Simulation summary

Within HSE06, antiperovskite Ti3InN (+2.4% equibiaxial strain in (111)) is found to have a calculated VBM–CBM gap of 0.00 eV.

Within r2SCAN, orthorhombic CBrN (Pmmn, #59) (+0.8% equibiaxial strain in (010)) is found to have a calculated VBM–CBM gap of 5.53 eV.

monoclinic LaNiAl (C2/m, #12) (under +1.12% shear between [010] and [100]) was studied in HSE06, where its calculated VBM–CBM gap equals 0.00 eV. As measured, unstrained LaNiAl (phase not stated) has a band gap of 0 eV (a metal, no gap).

Within r2SCAN, orthorhombic AgCd2AlSe4 (Pmm2, #25) (remark: doubtful: the gap is so narrow that the bands may be crossed or inverted) is found to have a calculated VBM–CBM gap of 0.10 eV.

Within LDA, monoclinic PdPt2Ni4 (C2/m, #12) is found to have a calculated VBM–CBM gap of 0.00 eV.

Within GW (G0W0@r2SCAN), orthorhombic Ca3SiO (Imma, #74) (uniaxial ε_[100] = +2%, ε⊥ = 0) is found to have a calculated VBM–CBM gap of 0.92 eV. Experiment gives unstrained Ca3SiO (Imma) a band gap of 0.87 eV (powder, diffuse reflectance).

Y2IrPd3 (R-3m) (at 12 GPa) was studied in HISS, where its calculated VBM–CBM gap equals 0.00 eV.

Within HSE06, alpha-stannous selenide (Pnma, #62) is found to have a calculated VBM–CBM gap of 1.12 eV. Measurements on SnSe (Pnma) find a band gap of 0.9 eV (approximate).

Mg2Hg2S3Se (R3m) was studied in HSE06, where its calculated VBM–CBM gap equals 1.39 eV.

rhombohedral BaCdPCl (R3m, #160) (fixed BaSrPCl cell) was studied in r2SCANh, where its calculated VBM–CBM gap equals 1.88 eV.

AgAu2Sb (Pmmm) was studied in HSE06, where its calculated VBM–CBM gap equals 0.00 eV.

Within CAM-B3LYP, cubic Cu6PbWSe8 (F-43m, #216) is found to have a calculated VBM–CBM gap of 2.56 eV.

Within HSE06, hexagonal iron monosulfide (FeS) (P63/mmc, #194) (remark: doubtful) is found to have a calculated VBM–CBM gap of 1.06 eV. As measured, FeS (phase not stated) has a band gap of 0.1 eV.

Within PBEsol, orthorhombic Li2AgSb (Amm2, #38) (fixed In2AgSb cell) is found to have a calculated VBM–CBM gap of 0.00 eV.

cubic Ba2MnNbO6 (Fm-3m, #225) (ferromagnetic) was studied in HSE06, where its calculated VBM–CBM gap equals 0.00 eV.

BaAu2O2 (I41/amd) was studied in LDA, where its calculated VBM–CBM gap equals 1.51 eV.

Within DD-r2SCANH, trigonal CsScMnBr6 (P312, #149) is found to have a calculated VBM–CBM gap of 5.75 eV.

Within HSE06, stannite AZTS (at a pressure of 6 GPa) is found to have a calculated VBM–CBM gap of 1.56 eV.

TiNiSi4 (F222) (on the lattice of TiNiGe4) was studied in PBEsol, where its calculated VBM–CBM gap equals 0.00 eV.

rhombohedral In2B2Al3As7 (R3m, #160) (-3% equibiaxial strain in (0001)) was studied in HSE06, where its calculated VBM–CBM gap equals 0.19 eV.

Within HSE06, monoclinic CuHg2AlSe4 (Cm, #8) is found to have a calculated VBM–CBM gap of 0.63 eV.

Within RS-DDH+SOC, triclinic C4H6O2Se2 (P-1, #2) is found to have a calculated VBM–CBM gap of 3.77 eV.

Within HSE06, Rb2AgF5 (P4/mmm) (-1.5% uniaxial strain along [100], other dimensions held) (remark: doubtful) is found to have a calculated VBM–CBM gap of 0.42 eV.

Within HSE06, trigonal InScN2 (P-3m1, #164) (ordering with P-3m1 symmetry, 25% of pairs unlike) is found to have a calculated VBM–CBM gap of 1.66 eV.

monoclinic HfTaS3Se (Cm, #8) was studied in rev-vdW-DF2, where its calculated VBM–CBM gap equals 0.00 eV.

MnAl2SnO6 (R3) was studied in PBEsol, where its calculated VBM–CBM gap equals 0.43 eV.

Within HSE06, Sr2Pt6Sn (C2/m) (on the lattice of Sr2Ni6Sn) is found to have a calculated VBM–CBM gap of 0.00 eV.

Within r2SCAN, monoclinic Rh3Ru5 (P2/m, #10) (at a pressure of 2 GPa) is found to have a calculated VBM–CBM gap of 0.00 eV.

monoclinic Ba3Cd4Ge2 (C2/m, #12) (fixed Ba3Zn4Ge2 cell) was studied in r2SCAN, where its calculated VBM–CBM gap equals 0.00 eV.

Within GW (G0W0@PBEsol), HgMgTe2 (R3m) is found to have a calculated VBM–CBM gap of 0.75 eV.

Within PBEsol, Na3TeF (Pm-3m) (+1.5% biaxial strain in the (001) plane, other dimensions held) is found to have a calculated VBM–CBM gap of 2.02 eV.

Within r2SCAN, rhombohedral K3TeO3F3 (R3, #146) (-3% equibiaxial strain in (0001)) is found to have a calculated VBM–CBM gap of 3.53 eV.